Simulation summary

crystal & symmetry & system & functional & remark & volume [Å³ per atom] & measured \\
\hline
PbCdSSe & P3m1 & +1% uniaxial strain along [11-20] & PET-MAD-S 1.6 (machine-learned potential) & - & 25 & - \\
quartz-type GeO$_2$ & - & - & PET-OMat-S (machine-learned potential) & - & 14 & volume 13.53 Å³/atom (diffraction) \\
Mg1 S4 Se1 Zn4 & R3m, No. 160 & - & DFT (PBEsol) & - & 21 & - \\
Cs2 F4 Hg1 & I4/mmm, No. 139 & at 2 GPa & DFT (PBEsol) & - & 21 & - \\
AlRh2 & I4/mmm & - & AM05 & - & 13 & - \\
Au1 Sm1 Sn1 & P6$_3$mc, No. 186 & - & DFT (PBEsol) & - & 24 & - \\
Ge1 Hf1 O4 & F$\bar{4}$3m, No. 216 & - & r²SCAN+D3(BJ)-ATM & - & 25 & Ge1 Hf1 O4 (I41/a): volume 10.34 Å³/atom (diffraction) \\
bcc Co & - & - & SevenNet-0 (machine-learned potential) & - & 11 & Co (Fm-3m): volume 11.17 Å³/atom (diffraction) \\
FeRuCo2Ni2 & Pm & +2% uniaxial strain along [010] & PET-OMat-S (machine-learned potential) & - & 12 & - \\
wurtzite AlSb & P63mc & - & PBE+D3(BJ) & - & 29 & AlSb (F-43m): volume 28.86 Å³/atom (diffraction) \\
ordered Ga$_{0.5}$Al$_{0.5}$As & P3m1, No. 156 & under biaxial strain of +2.4% in the (0001) plane & r2SCAN meta-GGA & - & 24 & - \\
Ge2 Si6 Ta1 Ti2 V1 & C2, No. 5 & - & PET-OMat-S (machine-learned potential) & - & 14 & - \\
Ge3 Mn1 Na1 O8 & P$\bar{1}$, No. 2 & - & PBE+U & - & 15 & - \\
Mo2 Pt1 Rh1 & P3m1, No. 156 & - & MACE-MPA-0 (machine-learned potential) & - & 15 & - \\
O3 Pb1 Sn1 & Pm$\bar{3}$m, No. 221 & at 20 GPa & CHGNet 0.3.0 (machine-learned potential) & - & 13 & O3 Pb1 Sn1 (Fd-3m) at ambient pressure: volume 15.39 Å³/atom (diffraction) \\
beta-V$_2$N & - & uniaxially strained by +1% along [11$\bar{2}$0] & DFT (PBEsol) & - & 10 & - \\
C5 Ge1 Si6 & Cm, No. 8 & - & DFT (PBE) & - & 12 & - \\
LaSbTe & P4/nmm & +0.8% biaxial strain in the (110) plane & PET-OMat-S (machine-learned potential) & - & 32 & - \\
Be & P6$_3$/mmc, No. 194 & under biaxial strain of +1.6% in the (0001) plane & PET-MAD-S 1.6 (machine-learned potential) & - & 8 & unstrained Be (P63/mmc): volume 8.11 Å³/atom (diffraction) \\
Ga3 O6 Sc1 & Cm, No. 8 & - & r2SCAN meta-GGA & - & 11 & - \\
monoclinic TiO & C2/m & -2% biaxial strain in the (001) plane & GFN1-xTB (tight binding) & doubtful: it relaxed to a cell whose proportions differ from the given one's by over 8% & 11 & unstrained TiO (C2/m): volume 10.80 Å³/atom (diffraction) \\
Pb2 S6 V1 Zr1 & P$\bar{3}$m1, No. 164 & - & SevenNet-l3i5 (machine-learned potential) & - & 24 & - \\
galena (PbS) & - & - & PET-MAD-S 1.6 (machine-learned potential) & - & 27 & volume 26.06 Å³/atom (250 K, diffraction) \\
Ni3Al4 & C2/m & - & DFT (PBEsol) & - & 14 & - \\
La2 O6 Sn1 Sr1 & R32, No. 155 & - & MACE-MPA-0 (machine-learned potential) & - & 18 & - \\
4H-SiC & P6$_3$mc, No. 186 & - & PET-OMAD-S (machine-learned potential) & - & 10 & SiC (R3m): volume 10.35 Å³/atom (diffraction) \\
S4 Sn1 Ti1 & P3m1, No. 156 & - & PET-OMAD-S+D3(BJ) (machine-learned potential) & - & 19 & - \\
Ti6InPb & P-6m2 & -1% biaxial strain in the (11-20) plane & PET-OMAD-S (machine-learned potential) & - & 18 & - \\
As5 Ga3 In3 Sb1 & Cm, No. 8 & uniaxially strained by +2.25% along [010] & PET-MAD-S 1.6 (machine-learned potential) & - & 27 & - \\
Mg1 P2 Si1 & P3m1, No. 156 & - & AM05 & - & 22 & Mg1 P2 Si1 (I-42d): volume 20.65 Å³/atom (diffraction) \\
ordered Hg$_{0.8}$Zn$_{0.2}$S & I$\bar{4}$m2, No. 119 & - & DFT (PBE) & - & 26 & - \\
Ag1 Cl6 Li5 & C2/m, No. 12 & - & PET-MAD-S 1.6 (machine-learned potential) & - & 18 & - \\